Computed values

- O3-NaRhO2 (R-3m), -3% biaxial strain in the (0001) plane: PET-OMat-S (machine-learned potential) volume 10.7 Å3/atom; vs observed: unstrained NaRhO2 (R-3m): volume 10.75 Å³/atom (diffraction)
- lanthanum monosulfide (#194): MACE-MPA-0 (machine-learned potential) volume 26.0 Å3/atom; vs observed: LaS (Fm-3m): volume 25.08 Å³/atom (diffraction)